Calculated properties

Within HSE, IrNaS2 (P-3m1, no. 164) is found to have a calculated band gap of 2.23 eV.

AlB4N5 (I-4, no. 82) (at 4 GPa) was studied in DD-RSH-CAM, where its calculated band gap equals 6.14 eV.

Ge2N2O (Imm2) (-0.8% biaxial strain in the (001) plane) was studied in HSE, where its calculated band gap equals 4.39 eV.

α-Cl2Mg was studied in TM, where its calculated band gap equals 5.85 eV. Measurements on it find a band gap of 9.2 eV.

Within r2SCAN+rVV10, Ni3Sn (P63/mmc, no. 194) (+1.6% biaxial strain in the (10-10) plane) is found to have a calculated band gap of 0.00 eV. Measurements on unstrained Ni3Sn (P63/mmc) find a band gap of 0 eV (a metal, no gap).

Within optB88-vdW, HgMg2Te5Zn2 (R3m, no. 160) is found to have a calculated band gap of 0.52 eV.

Within HSE, Ag2BiNi3 (P-6m2, no. 187) (on the lattice of Ni3In2Bi) is found to have a calculated band gap of 0.00 eV.

Within GGA-PBEsol, InAl4As3P2 (Imm2) is found to have a calculated band gap of 1.12 eV.

Mg2CdZnO4 (R3m) was studied in B1WC, where its calculated band gap equals 2.90 eV.

D022 Al3Ta (I4/mmm, no. 139) (-0.5% biaxial strain in the (100) plane) was studied in HSE, where its calculated band gap equals 0.00 eV. Experiment gives unstrained Al3Ta (I4/mmm) a band gap of 0 eV (metallic, no gap).

RuTi (Cmmm, no. 65) was studied in BLYP, where its calculated band gap equals 0.00 eV. When RuTi (B2, Pm-3m) is measured, the band gap is 0 eV (a metal, no gap).

MoSe4Ta (P-6m2, no. 187) (on the lattice of MoVSe4) was studied in PBEsol+SOC, where its calculated band gap equals 0.00 eV.

Ga3Li3SSe5 (Cm, no. 8) was studied in HSE06+D3(BJ), where its calculated band gap equals 0.00 eV.

Within SOGGA, Ga3In2P3Sb2 (R3m, no. 160) is found to have a calculated band gap of 0.00 eV.

C6Si5Sn (P-4m2, no. 115) was studied in r²SCAN, where its calculated band gap equals 1.44 eV.

Within HSE, BeCd2Te5Zn2 (R3m, no. 160) is found to have a calculated band gap of 1.82 eV.